Simulation summary

formula & symmetry & system & functional & remark & result & observed \\
\hline
cubic perovskite rubidium magnesium trichloride & - & -0.5% biaxial strain parallel to (110) & r2SCAN+D4 & - & lowest optical phonon at the zone centre (negative if imaginary) 75.34 cm⁻¹; mean electronic relative permittivity 2.728; long-wavelength refractive index (mean over directions) 1.651 & - \\
YAgIn5 & No. 123 & - & r²SCAN & - & density 7.443 g/cm³; mean distance to the nearest neighbour 2.969 Å; lattice constant a 4.814 Å; lattice constant c 7.423 Å; mean distance from the Ag site to its 8 nearest neighbours 2.862 Å & - \\
SrMg2Ag3 & P6/mmm & - & HSEsol & - & calculated band gap 0.00 eV & - \\
Pb5Se4Te & C2/m & - & LDA & - & bulk modulus 56 GPa & - \\
In3BN2As2 & Cm & - & GGA-PBEsol & - & formation energy 0.07 eV per atom & - \\
TlSnSe3 & No. 162 & - & rVV10 & without LO-TO splitting & highest zone-center phonon 215 cm⁻¹ & - \\
Ga2Al2P3Sb & R3m & - & HSE & - & volume 22.5 Å³ per atom & - \\
C2HgN2S2 & No. 14 & - & rVV10 & without LO-TO splitting & highest zone-center phonon 2109 cm⁻¹ & C2HgN2S2 (C2/m): highest zone-centre phonon 2112 cm⁻¹ (Raman spectroscopy) \\
Cs3TaO2S2 & No. 44 & at 0.5 GPa & HSE & - & calculated band gap 4.18 eV & - \\
Ca3Sn2PbSe6 & No. 12 & - & LDA & doubtful: it includes the strain energy of another functional's geometry & energy of mixing from CaPbSe2 and CaSnSe2 in the P4/mmm structure 0.466 meV/atom & - \\
ZnPd2In & No. 123 & - & SevenNet-0 (machine-learned potential) & - & volume 16.3 Å³ per atom & - \\
Hf2GaC & R-3m & +0.75% uniaxial strain along [11-20] & MS-B86bl & - & density of states within about 0.2 eV of the Fermi level 0.274 states/eV per atom; mean Fermi velocity 6.558 10⁵ m/s & - \\
MoPt2 & No. 71 & - & optB88-vdW & - & calculated band gap 0.00 eV & - \\
RbInSe & No. 63 & - & r²SCAN & - & longest distance from Rb to its first shell of neighbours 4.381 Å & - \\
TiAs2S6 & No. 146 & - & r2SCAN+D3(BJ) & - & volume 23.6 Å³ per atom & - \\
GaAl2As3 & No. 156 & +2.4% biaxial strain parallel to (11-20) & GW (G0W0 from PBEsol) & - & calculated smallest direct gap 1.457 eV & - \\
tetradymite-type Bi2Te2Se & No. 166 & [11-20]–[1-100] shear strain: +1.8% & GFN1-xTB (tight binding) & without LO-TO splitting & highest zone-center phonon 179 cm⁻¹ & unstrained Bi2Te2Se (ordered tetradymite, quintuple layers Te-Bi-Se-Bi-Te, R-3m): highest zone-centre phonon 154.6 cm⁻¹ (single crystal, 10 K, Raman scattering) \\
Mg2Si & Fm-3m & +1.5% biaxial strain in the (110) plane & PBEsol+D3(BJ) & without LO-TO splitting & highest zone-center phonon 299 cm⁻¹ & unstrained Mg2Si (Fm-3m): highest zone-centre phonon 267 cm⁻¹ (at 300 K) \\
LaY2Cd & No. 123 & - & TASK & - & density of states within about 0.2 eV of the Fermi level 1.050 states/eV per atom; mean Fermi velocity 3.209 10⁵ m/s & - \\
palladium(IV) fluoride (PdF4) & No. 43 & +2.4% biaxial strain parallel to (001) & GGA-PBEsol & doubtful & static dielectric constant 6.1 & - \\
K2SrSnS4 & No. 121 & -3% biaxial strain parallel to (001) & r2SCAN+D3(BJ) & - & volume 24.9 Å³ per atom & - \\
GeBi2Te4 & No. 166 & uniaxially strained by -2.4% along [1-100] & TASK & - & calculated band gap 1.04 eV & unstrained GeBi2Te4 (R-3m): band gap 0.18 eV \\
Zr2N2Se & P63/mmc & - & AM05 & - & volume 15.0 Å³ per atom & - \\
Ca2PdNiZn & Imm2 & - & HSE & - & lowest optical phonon at the zone centre (negative if imaginary) 103.2 cm⁻¹ & - \\
Mg2SSe & R-3m & -3% biaxial strain in the (0001) plane & WC & - & calculated band gap 1.80 eV & - \\
Hf2TaC2N & I4mm & - & PET-OMAD-S (machine-learned potential) & - & formation energy -1.25 eV per atom & - \\
BiGaWO6 & No. 149 & - & optB86b-vdW & - & hole mass (harmonic mean over directions) 0.580 m_e & - \\
NbMo3Al4 & No. 6 & - & HSE & - & volume 15.4 Å³ per atom & - \\
Na3Ag2AuF6 & No. 12 & - & AM05 & - & electron effective mass 1.00 electron masses & - \\
WPdPt & No. 63 & in the unit cell of WPdNi & PET-OMat-S (machine-learned potential) & - & lowest optical phonon at the zone centre (negative if imaginary) 92.14 cm⁻¹ & - \\
ordered InP0.8Sb0.2 & No. 82 & - & PBEsol+D3(BJ) & - & calculated smallest direct gap 0.244 eV & - \\
Mn5As & Cmmm & - & LDA+SOC & - & magnetic moment 0.48 μB per atom & - \\